Mn2FePb3 (Cmmm) by MGGAC → calculated band gap 0.00 eV
delafossite CuGaO2 (R-3m) by DFT-HSE06 → calculated band gap 2.41 eV [experimental value: band gap = 2.55 eV (powder, optical absorption)]
PbSnTe2 (lead tin telluride) (R3m) by MN15 → calculated band gap 1.66 eV
LaTaFeSn2 (Cmme), 1 + 1 superlattice by WC → calculated band gap 0.00 eV
LiNbO3-type ZnGeO3 (R3c) by DFT (LDA) → calculated band gap 1.73 eV
2H-CrS2 (P6_3/mmc) by HSE06+D3(BJ) → calculated band gap 1.10 eV
Ag2Y2SiGe (P-3m1), 2 + 2 superlattice by r2SCAN-L → calculated band gap 0.00 eV
MnCoN2 (manganese cobalt nitride) (P-4m2), 4 + 4 superlattice by PBEsol+DMFT → calculated band gap 0.00 eV
Ba-Mg-Co-Pt compound Ba2Mg4CoPt (C2/m), 2 + 2 superlattice by PBEsol+DMFT → calculated band gap 0.00 eV
Sc-Hf-Tl compound Sc2HfTl (P4/mmm) by HISS → calculated band gap 0.00 eV
Li-Ir-Sn compound LiIr2Sn2 (Pmmn) by DFT-r2SCAN → calculated band gap 0.00 eV
V-Al compound V3Al (Pm-3n) by DFT-HSE06 → calculated band gap 0.00 eV [experimental value: band gap = 0 eV (A15, a metal, no gap)]
Cr-Mn-Al compound Cr2Mn3Al (P4/mmm) by M06-SX → calculated band gap 0.00 eV
Ta-Nb-V compound TaNbV4 (F-43m) by revTPSS → calculated band gap 0.00 eV
tetragonal NbYO4 by WC → calculated band gap 3.87 eV [experimental value: NbYO4 (C2/c): optical gap = 4.3 eV (luminescence excitation spectrum)]
AlB2-type MgB2 (P6/mmm) by TPSS → calculated band gap 0.00 eV [experimental value: band gap = 0 eV (a metal, no gap)]
HfZrNi4Si4 (Cmmm), 1 + 1 superlattice by LAK → calculated band gap 0.00 eV
Ga2PtPdLa2N2 (P-4m2), 1 + 1 superlattice by PBEsol+DMFT → calculated band gap 0.00 eV
CsRb3Pt2Bi4 (Amm2) by PBE0 → calculated band gap 1.49 eV
ErGdB3C2 (Amm2), 1 + 1 superlattice by DFT-HSE06 → calculated band gap 0.00 eV
In2SeS (Pmn2_1), 2 + 2 superlattice by DFT-HSE06 → calculated band gap 1.89 eV
antifluorite Mg2C by DFT-HSE06 → calculated band gap 1.40 eV
B19 PdTi (Pmma) by DFT-PBEsol → calculated band gap 0.00 eV
Ba-Hg-Ga compound Ba4Hg3Ga (Pmm2) by rMS-RPBEl → calculated band gap 0.00 eV
Ac2H2ClFI2 (R3m), 1 + 1 superlattice by HSE03 → calculated band gap 3.55 eV
GaAlIn2N2As2 (Pc), 2 + 2 superlattice by DFT-PBEsol → calculated band gap 0.00 eV
MgAlGaSe4 (magnesium aluminum gallium selenide) (P2), 2 + 2 superlattice by HSEsol → calculated band gap 2.48 eV
NiIrGe2 (nickel iridium germanide) (P2_1/c), 2 + 2 superlattice by DFT-r2SCAN → calculated band gap 0.00 eV
LaScAg2Cd2P4 (P3m1), 2 + 2 superlattice by DFT-HSE06 → calculated band gap 1.08 eV
TaNbB3 (tantalum niobium boride) (C2/m), 2 + 2 superlattice by DFT-r2SCAN → calculated band gap 0.00 eV
LaLuO3 (lanthanum lutetium oxide) (P2/m), 1 + 1 superlattice by DFT-r2SCAN → calculated band gap 3.86 eV [experimental value: LaLuO3 (Pnma): optical gap = 5.6 eV (at an unstated temperature, on a single crystal)]
CoSe (cobalt selenide), two-dimensional crystal, two layers, parallel, Se over Se by rVV10 → calculated band gap 0.00 eV